Computed values

Task: estimate the HSE06 result for monoclinic InSc6YN8 [C2/m, no. 12].
Answer: calculated widest band gap in the vicinity of the Fermi level 1.417 eV and calculated gap between the highest occupied and lowest unoccupied levels 1.417 eV

Q: What does PBEsol give for As substituting for O (site 4 of 4) in La2ZnO4 [P-1] (1 in 16) (remark: doubtful)?
A: The calculated widest band gap in the vicinity of the Fermi level is 1.392 eV.

Q: What does HSE06 give for rhombohedral Sn3GeSi10 [R3m, no. 160]?
A: The calculated widest band gap in the vicinity of the Fermi level is 0.583 eV and the calculated gap between the highest occupied and lowest unoccupied levels is 0.583 eV.

Q: What does HSE06 give for O replacing Se (O(Se)) (site 3 of 3) in orthorhombic Cu2MgSiSe4 [Pmn21, no. 31] (substitution level 1/16)?
A: The calculated widest band gap in the vicinity of the Fermi level is 2.010 eV and the calculated gap between the highest occupied and lowest unoccupied levels is 2.010 eV.

Q: What does GFN1-xTB (tight binding) give for a free-standing 2D crystal of PtS2?
A: The calculated widest band gap in the vicinity of the Fermi level is 1.497 eV and the calculated gap between the highest occupied and lowest unoccupied levels is 1.497 eV.

Q: What does r2SCANh give for Bi2O2Te [I4/mmm]?
A: The calculated widest band gap in the vicinity of the Fermi level is 0.493 eV and the calculated gap between the highest occupied and lowest unoccupied levels is 0.493 eV.

Q: What does HSE06 give for In replacing Fe (In(Fe)) in monoclinic ZrFeBr6 [C2/m, no. 12] (substitution level 1/4)?
A: The calculated widest band gap in the vicinity of the Fermi level is 2.810 eV, the calculated gap between the highest occupied and lowest unoccupied levels is 0.274 eV, the total spin magnetic moment of the cell is 5 μ_B and the maximum local spin moment is 3.717 μ_B.

Q: What does HSE06 give for Sn replacing Ti (Sn(Ti)) in orthorhombic TiBaO3 (substitution level 1/8)?
A: The calculated widest band gap in the vicinity of the Fermi level is 3.919 eV and the calculated gap between the highest occupied and lowest unoccupied levels is 3.919 eV.
Experiment gives undoped TiBaO3 (tetragonal, P4mm) a band gap of 3.3 eV.

Task: estimate the DD-r2SCANH result for Au replacing Sc (Au(Sc)) (site 1 of 2) in orthorhombic Sc2S3 [Fddd, no. 70] (substitution level 1/16).
Answer: calculated widest band gap in the vicinity of the Fermi level 1.852 eV and calculated gap between the highest occupied and lowest unoccupied levels 1.852 eV
When undoped Sc2S3 (Fddd) is measured, the band gap is 2.53 eV (powder, diffuse reflection spectroscopy).

Task: estimate the HSE06 result for a neutral vacant Te site (Va(Te)) (next to 4 Cd) in monoclinic HgCd4SeTe4 [Cm, no. 8] (30-atom supercell).
Answer: calculated widest band gap in the vicinity of the Fermi level 1.504 eV and calculated gap between the highest occupied and lowest unoccupied levels 1.504 eV

Task: estimate the HSE06 result for a neutral Cu interstitial in FrRuF6 [R-3m] (24-atom cell).
Answer: calculated widest band gap in the vicinity of the Fermi level 1.735 eV, calculated gap between the highest occupied and lowest unoccupied levels 1.735 eV, total spin magnetic moment of the cell 8 μ_B and maximum local spin moment 1.897 μ_B

Q: What does Hartree-Fock give for RuAl2 [I4/mmm]?
A: The calculated widest band gap in the vicinity of the Fermi level is 6.217 eV and the calculated gap between the highest occupied and lowest unoccupied levels is 6.217 eV.
When RuAl2 (Fddd) is measured, the band gap is 0.3 eV (polycrystal, 95% dense, Arrhenius fit of resistivity above 500 K).

Task: estimate the r2SCAN result for Li replacing Si (Li(Si)) in tetragonal SiO2 [I-42d, no. 122] (Li doping level: 6.25%).
Answer: calculated widest band gap in the vicinity of the Fermi level 4.867 eV and calculated gap between the highest occupied and lowest unoccupied levels 0.000 eV
In the lab, undoped SiO2 (amorphous, fused silica) shows a band gap of 9.0 eV (298 K).

Task: estimate the r2SCAN result for Cs2TeO2F4 [C2/m].
Answer: calculated widest band gap in the vicinity of the Fermi level 3.929 eV and calculated gap between the highest occupied and lowest unoccupied levels 3.929 eV

Task: estimate the HSE06 result for a neutral Ta-on-Nb antisite in TaNbO5 [P2/m] (28-atom cell).
Answer: calculated widest band gap in the vicinity of the Fermi level 3.434 eV and calculated gap between the highest occupied and lowest unoccupied levels 3.434 eV

Task: estimate the r2SCAN result for Mg replacing In (Mg(In)) in rhombohedral ZnGaInO4 [R3m, no. 160] (substitution level 1/4).
Answer: calculated widest band gap in the vicinity of the Fermi level 2.201 eV and calculated gap between the highest occupied and lowest unoccupied levels 0.000 eV
Experiment gives undoped ZnGaInO4 (R-3m) a band gap of 3.5 eV (single crystal).

Task: estimate the HSE06 result for a neutral vacant N site (Va(N)) (site 4 of 7) in monoclinic Al3Sc3YN7 [Cm, no. 8] (42-atom supercell).
Answer: calculated widest band gap in the vicinity of the Fermi level 0.681 eV and calculated gap between the highest occupied and lowest unoccupied levels 0.000 eV

Q: What does HSE06 give for neutral Se on the Hg site (Se(Hg)) in orthorhombic HgCd3Se2Te2 [Amm2, no. 38] (32-atom supercell)?
A: The calculated widest band gap in the vicinity of the Fermi level is 1.229 eV and the calculated gap between the highest occupied and lowest unoccupied levels is 1.229 eV.

Task: estimate the DD-r2SCANH result for tetragonal In3Sc5N8 [P4mm, no. 99].
Answer: calculated widest band gap in the vicinity of the Fermi level 1.265 eV and calculated gap between the highest occupied and lowest unoccupied levels 1.265 eV

Q: What does MN15 give for a neutral vacant Te site (Va(Te)) (site 7 of 7) in monoclinic Hg6CdTe7 [Cm, no. 8] (42-atom supercell)?
A: The calculated widest band gap in the vicinity of the Fermi level is 0.864 eV and the calculated gap between the highest occupied and lowest unoccupied levels is 0.864 eV.

Task: estimate the HSE06 result for Ga replacing Sn (Ga(Sn)) in cubic SnPdScLi [F-43m, no. 216] (substitution level 1/8).
Answer: calculated widest band gap in the vicinity of the Fermi level 0.531 eV and calculated gap between the highest occupied and lowest unoccupied levels 0.000 eV

Task: estimate the M08-HX result for vanadium replacing Ta (site 1 of 2) in monoclinic TaCuO3 [C2/m, no. 12] (V doping level: 12.5%).
Answer: calculated widest band gap in the vicinity of the Fermi level 5.040 eV and calculated gap between the highest occupied and lowest unoccupied levels 5.040 eV
In the lab, undoped TaCuO3 (R-3c) shows a band gap of 2.23 eV (powder, diffuse reflectance).

Task: estimate the HSEsol result for Ga4SnSb2Te [I-42m].
Answer: calculated widest band gap in the vicinity of the Fermi level 0.799 eV and calculated gap between the highest occupied and lowest unoccupied levels 0.799 eV

Task: estimate the HSE06 result for a neutral vacant S site (Va(S)) in orthorhombic La2OS2 [Ibam, no. 72] (30-atom supercell) (remark: doubtful: the moment doesn't fit the electron count, so bands are partly filled on this k-mesh).
Answer: calculated widest band gap in the vicinity of the Fermi level 1.914 eV, calculated gap between the highest occupied and lowest unoccupied levels 0.000 eV, total spin magnetic moment of the cell 1.5 μ_B and maximum local spin moment 0.044 μ_B

Task: estimate the GW (G₀W₀@r2SCAN) result for a neutral vacant Br site (Va(Br)) in monoclinic Ba2CN2BrI [Cm, no. 8] (28-atom supercell).
Answer: calculated widest band gap in the vicinity of the Fermi level 3.067 eV and calculated gap between the highest occupied and lowest unoccupied levels 1.564 eV

Q: What does HSE06 give for Re replacing Si (Re(Si)) in hexagonal Bi2Si3O9 [P63/m, no. 176] (substitution level 1/6)?
A: The calculated widest band gap in the vicinity of the Fermi level is 2.396 eV, the calculated gap between the highest occupied and lowest unoccupied levels is 1.958 eV and the total spin magnetic moment of the cell is 1 μ_B.

Task: estimate the HSE06 result for Sn replacing S (Sn(S)) (site 7 of 7) in monoclinic CdAg4Ge2S7 [Cc, no. 9] (substitution level 1/14).
Answer: calculated widest band gap in the vicinity of the Fermi level 1.315 eV and calculated gap between the highest occupied and lowest unoccupied levels 1.315 eV

Q: What does evGW0@r2SCAN give for I replacing Br (I(Br)) in cubic LiBr [F-43m, no. 216] (substitution level 1/27)?
A: The calculated widest band gap in the vicinity of the Fermi level is 7.356 eV and the calculated gap between the highest occupied and lowest unoccupied levels is 7.356 eV.
Measurements on undoped LiBr (rock salt, Fm-3m) find a band gap of 7.6 eV (mostly low-temperature values).

Q: What does r2SCAN+rVV10 give for Cl replacing Br (Cl(Br)) in orthorhombic Y3O4Br [Cmcm, no. 63] (substitution level 1/4)?
A: The calculated widest band gap in the vicinity of the Fermi level is 4.885 eV and the calculated gap between the highest occupied and lowest unoccupied levels is 4.885 eV.

Task: estimate the HSE06 result for I replacing Te (I(Te)) (site 3 of 5) in trigonal W4Se3Te5 [P3m1, no. 156] (substitution level 1/15).
Answer: calculated widest band gap in the vicinity of the Fermi level 0.669 eV and calculated gap between the highest occupied and lowest unoccupied levels 0.000 eV

Task: estimate the PBEsol result for Ta replacing Ge (Ta(Ge)) in cristobalite-like GeSe2 [I-42d, no. 122] (substitution level 1/10).
Answer: calculated widest band gap in the vicinity of the Fermi level 0.708 eV and calculated gap between the highest occupied and lowest unoccupied levels 0.000 eV
As measured, undoped GeSe2 (amorphous, glass) has an optical gap of 2.24 eV (approximate).

Task: estimate the r2SCAN+rVV10 result for W2SSe3 [P3m1].
Answer: calculated widest band gap in the vicinity of the Fermi level 0.801 eV and calculated gap between the highest occupied and lowest unoccupied levels 0.801 eV